Calculated properties

Ga₂CO in P3m1, (11-20)-oriented surface, 9.9 Å film by WC (remark: doubtful: it includes the strain energy of another functional's geometry) → surface energy σ 1.3 J/m2
MnPd2 in Pnma, Co substituting for Mn, 1 in 8 by PBEsol → lattice parameter along the a axis 5.390 Å, lattice parameter b 3.908 Å, c-axis lattice parameter 8.033 Å, mean dopant–neighbour distance over the 12 closest atoms 2.696 Å, volume change per atom -0.789 %
wurtzite SiGe by GFN1-xTB (tight binding) → incompressibility 76 GPa
WMoSe₄ in Pmma, 2D slab, 2 layers by r2SCAN → ionisation energy 5.2 eV
Sr₃ZrSn₂O₉ in Cmmm by PBEsol → effective mass of electrons 0.31 m_0
Si₃Ge₃N₈ in C2 by revTPSS (remark: doubtful: it includes the strain energy of another functional's geometry) → ΔE_mix vs. I-43d Si₃N₄ and I-43d Ge₃N₄ 1.042 meV per atom
PtAsBr in P3m1, 2D slab, 2 layers by PBE → calculated Eg^dir 1.311 eV
ZrGeO4, (001) film, about 10 Å thick, with S for the outermost O by AM05 → electron affinity χ 4.7 eV
Ba2LaNbO6 in C2/m, (010) surface, 12.3 Å film by PBEsol → ionisation energy 4.8 eV
MgZn₃O₄ in R3m by PBEsol → calculated band gap Eg 1.0 eV [observed: Mg0.25Zn0.75O (alloy, wurtzite, P63mc): band gap 3.8 eV (film, 300 K, optical absorption)]
CdHgTe2 in P3m1, (11-20) surface, 6.9 Å film by PBEsol → ⟨dNN⟩ 2.762 Å, film thickness (nucleus to nucleus) 4.960 Å, minimum interatomic distance 2.742 Å
SnGeSTe in R3m by r2SCAN+rVV10 (remark: doubtful: the gap is so narrow that the bands may be inverted) → effective mass of electrons 0.12 m_0
CuAuSn in I4/mmm, (001)-oriented surface, 13.0 Å film by MACE-MPA-0 (machine-learned potential) → surface energy σ 0.5 J/m2
NaTaN₂ in R-3m, neutral V_Ta defect, 28-atom cell by PBEsol (remark: doubtful: the moment doesn't fit the electron count, so bands are partly filled on this k-mesh) → net spin magnetisation per cell 2.337 μ_B, maximum local spin moment 0.192 μ_B
In2AlSb3 in P3m1, neutral In-on-Al antisite, 24-atom cell by HSE06@PBE → calculated largest spacing between adjacent energy levels near the Fermi level 1.028 eV, calculated gap between the highest occupied and lowest unoccupied levels 1.028 eV
germanium monosulfide, 2D slab by PBEsol → electron affinity χ 3.3 eV
chalcopyrite magnesium silicon arsenide, P_As defect, 1 in 16 by TPSS → calculated largest spacing between adjacent energy levels near the Fermi level 1.233 eV, calculated gap between the highest occupied and lowest unoccupied levels 1.233 eV [observed: undoped MgSiAs2 (I-42d): band gap 1.83 eV]
K₂Sb₂ZrS₆ in P-3 by HSE06@PBE → calculated largest spacing between adjacent energy levels near the Fermi level 2.606 eV, calculated gap between the highest occupied and lowest unoccupied levels 2.606 eV
GaAl₂Sb₃ in Cm, (010)-oriented surface, 19.6 Å film by PBEsol → ⟨dNN⟩ 2.651 Å, film thickness (nucleus to nucleus) 17.97 Å, minimum interatomic distance 2.626 Å
TaRe2 in I4/mmm, (110) surface, 4.5 Å film by PBEsol → ⟨dNN⟩ 2.532 Å, film thickness (nucleus to nucleus) 2.245 Å, minimum interatomic distance 2.475 Å
corundum-type In2O3 in R-3c, Hg substituting for In, 1 in 12 by PET-OMat-S (machine-learned potential) → energy of substitution 4.4 eV
CsCNS, (100)-cut slab, about 8 Å thick, with Te for the outermost S by PBE → electron affinity χ 1.6 eV
NbMoS₄ in Cm, 2D slab, 1 layer by rVV10 → work function φ 6.2 eV
WGeSi, (001) film, about 12 Å thick ({101} on the underlying tetragonal axes), with Ta for the outermost Ge by PBE → work function φ 3.6 eV
BiSb3Te6 in Pm by PET-MAD-S 1.6+D3(BJ) (machine-learned potential) → atomic volume 33 Å^3/atom
KLaSiS₄ in P2₁/m, Cl_S defect (site 3 of 3), 12.5% Cl by LDA (remark: doubtful: the moment doesn't fit the electron count, so bands are partly filled on this k-mesh) → net spin magnetisation per cell 0.872 μ_B, maximum local spin moment 0.386 μ_B
HfSnO₄ in Cmmm, (010)-oriented surface, 3.4 Å film by PBE → surface energy σ 1.9 J/m2
WSiC2 in P-4m2 by PBE → electronic DOS in a window of about ±0.4 eV centered on the Fermi energy 0.628 states/eV per atom
cubic strontium hafnate by r2SCAN → calculated largest spacing between adjacent energy levels near the Fermi level 4.338 eV, calculated gap between the highest occupied and lowest unoccupied levels 4.338 eV [observed: band gap 6.1 eV (cubic perovskite)]
zinc-blende gallium(III) arsenide in F-43m, neutral V_As defect, 32-atom cell, As-rich by r2SCAN (remark: doubtful: it includes the strain energy of another functional's geometry) → defect formation energy 4.1 eV
Ta₅WC₆ in Cmmm, (010)-oriented surface, 20.1 Å film by PBE → work function φ 3.8 eV
hafnium germanate in I4₁/a, Sc_Hf defect, 1 in 4 by PBE (remark: doubtful) → calculated largest spacing between adjacent energy levels near the Fermi level 4.030 eV